DFT results

According to DFT-PBEsol, hexagonal close-packed Os has a C$_{33}$ of 891 GPa, a C$_{44}$ of 276 GPa and a C$_{66}$ of 276 GPa. In the lab, it shows a C33 of 819.9 GPa (single crystal, 300 K), a C44 of 270 GPa (single crystal) and a C66 of 268 GPa (single crystal). At the revTPSS level, orthorhombic Ni$_2$Si in Pnma shows a C$_{33}$ of 379 GPa, a C$_{44}$ of 70.2 GPa and a C$_{66}$ of 77.0 GPa. According to revTPSS, NaClO3 in P213 has a C$_{33}$ of 42.0 GPa, a C$_{44}$ of 11.1 GPa and a C$_{66}$ of 11.1 GPa. Experiment gives it a C44 of 11.8 GPa (cubic, single crystal). At the vdW-DF3-opt2 level, tetragonal HgIn$_2$Te$_4$ in I-42m shows a C$_{33}$ of 38.0 GPa, a C$_{44}$ of 17.9 GPa and a C$_{66}$ of 23.8 GPa. In the lab, it shows a C33 of 44.7 GPa (defect stannite, single crystal, 77 K or room temperature, ultrasonic pulse superposition), a C44 of 21.4 GPa (defect stannite, single crystal, 77 K or room temperature, ultrasonic pulse superposition) and a C66 of 24.1 GPa (defect stannite, single crystal, ultrasonic pulse superposition). According to HSE06+D3, orthorhombic EuMnO$_3$ has a C$_{33}$ of 272 GPa, a C$_{44}$ of 103 GPa and a C$_{66}$ of 96.0 GPa. At the revPBE level, clinopyroxene LiCrGe$_2$O$_6$ in P2$_1$/c shows a C$_{33}$ of 144 GPa, a C$_{44}$ of 54.7 GPa and a C$_{66}$ of 62.1 GPa. According to vdW-DF-cx, CaWO4 in I41/a has a C$_{33}$ of 129 GPa, a C$_{44}$ of 31.5 GPa and a C$_{66}$ of 36.5 GPa. When CaWO4 (I41/a) is measured, the C33 is 125 GPa (scheelite, single crystal, 298 K), the C44 is 33.7 GPa (scheelite, single crystal, 298 K) and the C66 is 40.3 GPa (1.5 K, ultrasound velocities). At the DFT (LDA) level, perovskite NaOsO$_3$ shows a C$_{33}$ of 266 GPa, a C$_{44}$ of 65.6 GPa and a C$_{66}$ of 73.8 GPa. According to DFT-r2SCAN, orthorhombic Ca$_2$Fe$_2$O$_5$ in Pnma has a C$_{33}$ of 225 GPa, a C$_{44}$ of 67.4 GPa and a C$_{66}$ of 64.1 GPa. According to rev-vdW-DF2, strontiofluorite (SrF$_2$) has a C$_{33}$ of 122 GPa, a C$_{44}$ of 31.3 GPa and a C$_{66}$ of 31.3 GPa. Experiment gives it a C44 of 31.7 GPa (single crystal). According to BLYP, hcp Re in P63/mmc has a C$_{33}$ of 580 GPa, a C$_{44}$ of 131 GPa and a C$_{66}$ of 150 GPa. Experimentally, it has a C33 of 683 GPa (hexagonal, single crystal, 298 K), a C44 of 168.5 GPa (hexagonal, single crystal, 293 K, ultrasonic) and a C66 of 171.4 GPa (hexagonal, single crystal, 298 K). According to vdW-DF2, rhombohedral Cr$_2$O$_3$ in R-3c has a C$_{33}$ of 300 GPa, a C$_{44}$ of 129 GPa and a C$_{66}$ of 94.0 GPa. In experiments on it, the C33 is 362 GPa (eskolaite, 298 K) and the C44 is 159 GPa (single crystal). At the DFT-PBE level, Mn3Al2Si3O12 in Ia-3d shows a C$_{33}$ of 268 GPa, a C$_{44}$ of 77.7 GPa and a C$_{66}$ of 77.7 GPa. In the lab, it shows a C44 of 95.2 GPa (spessartite, garnet, single crystal, 298 K, 95 mol% spessartite). At the r²SCAN+rVV10 level, skutterudite CoP$_3$ shows a C$_{33}$ of 350 GPa, a C$_{44}$ of 126 GPa and a C$_{66}$ of 126 GPa. At the r²SCANh level, CsCl-type NH$_4$Cl in P-43m shows a C$_{33}$ of 47.5 GPa, a C$_{44}$ of 13.2 GPa and a C$_{66}$ of 13.2 GPa. According to OFR2, chalcopyrite ZnSiP$_2$ has a C$_{33}$ of 144 GPa, a C$_{44}$ of 73.8 GPa and a C$_{66}$ of 71.9 GPa. According to rev-vdW-DF2, skutterudite RhSb$_3$ has a C$_{33}$ of 178 GPa, a C$_{44}$ of 45.9 GPa and a C$_{66}$ of 45.9 GPa. According to HSE06+D3, γ-Ge3N4 in Fd-3m has a C$_{33}$ of 440 GPa, a C$_{44}$ of 256 GPa and a C$_{66}$ of 256 GPa. At the DFT-HSE06 level, rock-salt RbBr in Fm-3m shows a C$_{33}$ of 29.2 GPa, a C$_{44}$ of 4.3 GPa and a C$_{66}$ of 4.3 GPa. Measurements on it find a C44 of 3.86 GPa (single crystal, 220 K). According to vdW-DF2, 3C-GaP has a C$_{33}$ of 106 GPa, a C$_{44}$ of 57.1 GPa and a C$_{66}$ of 57.1 GPa. When GaP (F-43m) is measured, the C44 is 70.5 GPa (cubic, single crystal). According to B3LYP, half-Heusler ErPdSb has a C$_{33}$ of 134 GPa, a C$_{44}$ of 49.2 GPa and a C$_{66}$ of 49.2 GPa. At the DFT-HSE06 level, YAG (Y3Al5O12) in Ia-3d shows a C$_{33}$ of 333 GPa, a C$_{44}$ of 115 GPa and a C$_{66}$ of 115 GPa. Experiment gives it a C44 of 115 GPa (ultrasonic velocities). According to vdW-DF-cx, hcp Sc in P6$_3$/mmc has a C$_{33}$ of 106 GPa, a C$_{44}$ of 31.7 GPa and a C$_{66}$ of 33.6 GPa. Measurements on Sc (P63/mmc) find a C33 of 106.2 GPa (single crystal, 300 K), a C44 of 27.2 GPa (α, close-packed hexagonal, single crystal, 300 K) and a C66 of 29.8 GPa (hcp, 300 K). According to optB88-vdW, scheelite ZrGeO$_4$ has a C$_{33}$ of 301 GPa, a C$_{44}$ of 73.0 GPa and a C$_{66}$ of 97.0 GPa.